Computed values

ScGaAl2N4 (#25) | PBEsol | static dielectric constant: 46
Mn2Nb2O7 (C2/m) | PBEsol (remark: not the ground state) | density: 4.455 g/cm³ | mean distance to the nearest neighbour: 1.894 Å | lattice constant a: 6.636 Å | lattice constant b: 8.791 Å | lattice constant c: 5.326 Å | β of the conventional cell: 102.0 °
LaIr2As2 (#129) | PW91 (remark: doubtful: it includes the strain energy of another functional's geometry) | formation energy: -0.8 eV per atom
Hf5CN4 (#166), V(Hf) (q = 0) center (site 3 of 3), 30-atom cell, μi = μi(pure element) | PET-OMat-S (machine-learned potential) | formation energy: 2.0 eV
WSeTe (#187) | HSE06@PBE | calculated widest gap near the Fermi level: 1.005 eV | calculated gap between filled and empty levels: 1.005 eV
In4Ga4P2SbAs5 (#42) | PET-OMat-S (machine-learned potential) | formation energy: -0.2 eV per atom
GaAl4Sb5 (Imm2), (010) surface, 10.9 Å film | PBEsol | ionization energy: 4.8 eV
TaVF (010) (#8), 4.6 Å thin film | LDA | work function: 3.9 eV
In3Ga2AlN6 (#156) | PBE0 | calculated widest gap near the Fermi level: 1.912 eV | calculated gap between filled and empty levels: 1.912 eV
NiTi2 (#225), V(Ti) (q = 0) center, 24 atoms per supercell | PBEsol | density of states within about 0.4 eV of the Fermi level: 1.540 states/eV per atom | net spin moment of the cell: 0.003 μB | largest spin moment on one atom: 0.001 μB
beta-RuP4 (001), 4.6 Å thin film | PET-OMAD-S (machine-learned potential) | surface energy: 1.6 J/m²
vacancy-ordered double perovskite Cs2PbCl6, Sb(Pb) center, 1 out of 4 | PBEsol (remark: doubtful: it includes the strain energy of another functional's geometry) | substitution energy: -0.4 eV
rutile HfO2 (P42/mnm) | LDA | calculated smallest direct gap: 3.766 eV; vs observed: HfO2 (monoclinic, P21/c): smallest direct gap = 5.61 eV (powder, 300 K, diffuse reflectance)
CsCl-type MgAu (110), 18.7 Å thin film | PET-MAD-S 1.6 (machine-learned potential) | surface energy: 1.0 J/m²
NbIrGe (001) (#62), 11.2 Å thin film | PBE | work function: 4.4 eV
InGaAl2N4 (010) (#8), 8.1 Å thin film | LDA | ionization energy: 5.7 eV
W2S3Se (#8), 2D sheet, layer count 2 | r²SCAN+rVV10 (remark: doubtful) | ionization energy: 5.7 eV
FeCr2S4 (#141), Ti(Cr) center, 1 out of 8 | PBEsol | substitution energy: -1.7 eV
Sr2CN2Cl2 (100) (#12), 9.5 Å thin film | PBEsol | surface energy: 0.7 J/m²
NbRu2Al (Fm-3m), (110) surface, 8.6 Å film | SevenNet-l3i5 (machine-learned potential) | surface energy: 2.3 J/m²
Sn2SiGe3 (#156), V(Si) (q = 0) center (next to 4 Sn), 36-atom cell, μi = μi(pure element) | PET-OMat-S (machine-learned potential) | formation energy: 1.3 eV
Hf2ZrC3 (10-10) (#164), 5.7 Å thin film | PBEsol | surface energy: 4.1 J/m²
beta-Si3N4 (#176), B(Si) center, x_B = 16.7% | AM05 (remark: doubtful: the moment doesn't fit the electron count, so bands are partly filled on this k-mesh) | calculated widest gap near the Fermi level: 4.109 eV | calculated gap between filled and empty levels: 0.000 eV; vs observed: undoped Si3N4 (amorphous): band gap = 5.0 eV (approximate value)
HfCoSi (#216) | PET-OMat-S (machine-learned potential) | lowest optical phonon at the zone centre (negative if imaginary): 199.9 cm⁻¹
Nb4PBr (P4mm), (110) surface, 9.5 Å film | PBE | surface energy: 1.0 J/m²
rutile GeO2 (101), 12.1 Å thin film | HSE06@PBE | ionization energy: 8.6 eV
CoNi2Al3 (010) (#11), 6.0 Å thin film | PBEsol | surface energy: 1.9 J/m²
AgAsO2 (001) (#5), 18.9 Å thin film | AM05 | surface energy: 0.3 J/m²
Ga4Al2N3P3 (#156), P(Ga) (q = 0) center (site 2 of 4), 36-atom cell, μi = μi(pure element) | PBE+D3 (remark: doubtful: it includes the strain energy of another functional's geometry) | formation energy: 0.6 eV
NbAs (110) (#109), 3.6 Å thin film | PBE | work function: 4.3 eV
PtSSe (#164), Bi(Pt) center, 1 out of 8 | r²SCAN+rVV10 (remark: doubtful: it includes the strain energy of another functional's geometry) | substitution energy: 1.5 eV
Au2AlSn (#187) | PBEsol | calculated band gap: 0.0 eV